DFT results

With r2SCAN+D4, we obtain for Sn4As3 [R-3m] a formation energy of -0.07 eV per atom.
Calculations on NaCl-type BaS with revTPSS yield a formation energy of -2.22 eV per atom. Experiment gives it a formation enthalpy of -460.2 kJ/mol, or -2.385 eV/atom (298.15 K).
With r2SCAN, we obtain for BaTiSi3O9 [P-6c2] a formation energy of -3.20 eV per atom.
With PBEsol, we obtain for Heusler InPd₂Zr a formation energy of -0.73 eV per atom.
Calculations on chalcopyrite ZnGeAs2 [I-42d] with rev-vdW-DF2 yield a formation energy of -0.15 eV per atom. As measured, ZnGeAs2 (I-42d) has a formation enthalpy of -73.2 kJ/mol, or -0.19 eV/atom.
Calculations on alpha-SrSiO3 [C2/c] with revPBE yield a formation energy of -2.87 eV per atom. As measured, SrSiO3 (C2/c) has a formation enthalpy of -1633.9 kJ/mol (298 K).
With revPBE, we obtain for ErCl3 [C2/m] (remark: it relaxed far from the starting structure) a formation energy of -2.29 eV per atom. In the lab, it shows a formation enthalpy of -229.1 kcal/mol (298 K).
Calculations on TlHgCl3 [Pnma] with r2SCAN0 yield a formation energy of -1.01 eV per atom.
Calculations on TiP-type CMo with r2SCAN+D3 yield a formation energy of 0.06 eV per atom. When CMo (phase not stated) is measured, the formation enthalpy is -28.5 kJ/mol, or -0.148 eV/atom (298.15 K).
With r2SCAN+rVV10, corrected for spin-orbit coupling, we obtain for O₈Te₃Zn₂ [C2/c] a formation energy of -1.31 eV per atom. In the lab, it shows a formation enthalpy of -1722 kJ/mol, or -1.373 eV/atom (powder, 298.15 K, acid-solution calorimetry in 5 N HCl).
With PBE0, we obtain for L12 NbRh₃ a formation energy of -0.75 eV per atom.
Calculations on N₆Sr [Fddd] with BLYP yield a formation energy of -0.08 eV per atom. Experiment gives it a formation enthalpy of 8.8 kJ/mol (298 K).
Calculations on V5Si3 [I4/mcm] with revPBE yield a formation energy of -0.57 eV per atom. Measurements on it find a formation enthalpy of -472 kJ/mol, or -0.6115 eV/atom (powder, calorimetry).
With SCAN, we obtain for the strontium oxide SrO₂ [I4/mmm] a formation energy of -2.11 eV per atom. In the lab, SrO2 (I4/mmm) shows a formation enthalpy of -641.42 kJ/mol (298 K).
Calculations on AlB2-type HfB2 [P6/mmm] with r2SCAN+rVV10 yield a formation energy of -1.09 eV per atom. In the lab, HfB2 (P6/mmm) shows a formation enthalpy of -323.3 kJ/mol (298 K, Langmuir evaporation near 2600 K).
With rVV10, we obtain for Ba₄Cl₂Ge₃S₉ [P6₃] a formation energy of -1.48 eV per atom.
With vdW-DF2, we obtain for B2 LaMg [Pm-3m] a formation energy of -0.14 eV per atom. As measured, it has a formation enthalpy of -24.3 kJ/mol (β-brass type, 292 K).
With revPBE+D3, we obtain for Rh2O3 [R-3c] a formation energy of -0.54 eV per atom. Measurements on Rh2O3 (phase not stated) find a formation enthalpy of -383 kJ/mol (298 K).
Calculations on monoclinic Cu₂GeS₃ [Cc] with B3LYP yield a formation energy of -0.44 eV per atom. In experiments on it, the formation enthalpy is -226 kJ/mol (298 K, EMF).
With r2SCAN, we obtain for Bi2O2Se [I4/mmm] a formation energy of -1.05 eV per atom. Experimentally, it has a formation enthalpy of -438 kJ/mol (give or take 0.035, at 298 K, from decomposition pressures).
Calculations on the manganese oxide Mn₂O₃ [Pbca] with PBE yield a formation energy of -1.63 eV per atom. When it is measured, the formation enthalpy is -958 kJ/mol (orthorhombic).
With LAK, we obtain for SnNb2O6 [C2/c] a formation energy of -2.66 eV per atom.
Calculations on the copper hydride CuH [P6₃mc] with r2SCAN+rVV10 yield a formation energy of 0.11 eV per atom. Measurements on it find a formation enthalpy of 0.111 eV/atom (298 K).
Calculations on L21 GaNi₂Ti with PBE yield a formation energy of -0.54 eV per atom. Experimentally, GaNi2Ti (Fm-3m) has a formation enthalpy of -170 kJ/mol, or -0.441 eV per atom (give or take 0.023, by high-temperature direct reaction calorimetry).
Calculations on chalcopyrite P₂SnZn [I-42d] with OFR2 yield a formation energy of -0.24 eV per atom. As measured, it has a formation enthalpy of -86.6 kJ/mol.
Calculations on antifluorite Na2Se [Fm-3m] with RPBE yield a formation energy of -1.04 eV per atom. Measurements on it find a formation enthalpy of -341.4 kJ/mol (298 K).
With HSEsol, we obtain for rock-salt CrN a formation energy of -0.92 eV per atom. Measurements on it find a formation enthalpy of -29 kcal/mol, or -0.629 eV/atom (298 K).
Calculations on L21 AlNi₂Ta with r2SCAN yield a formation energy of -0.47 eV per atom.
With PBE, we obtain for CsNO3 [P31] a formation energy of -1.01 eV per atom. In experiments on CsNO3 (P31), the formation enthalpy is -506 kJ/mol, or -1.05 eV/atom (298 K).
With SCAN, we obtain for scacchite (MnCl2) [R-3m] a formation energy of -1.57 eV per atom. In experiments on MnCl2 (R-3m), the formation enthalpy is -482.4 kJ/mol (298 K).
With r2SCAN, we obtain for CsCl-type PtSc a formation energy of -1.30 eV per atom. Measurements on PtSc (Pm-3m) find a formation enthalpy of -209.6 kJ/mol.
Calculations on OsO4 [C2/c] (on the r2SCAN+rVV10 structure) with RPA yield a formation energy of -0.88 eV per atom. When OsO4 (C2/c) is measured, the formation enthalpy is -390.8 kJ/mol, or -0.8101 eV/atom (yellow, 298 K).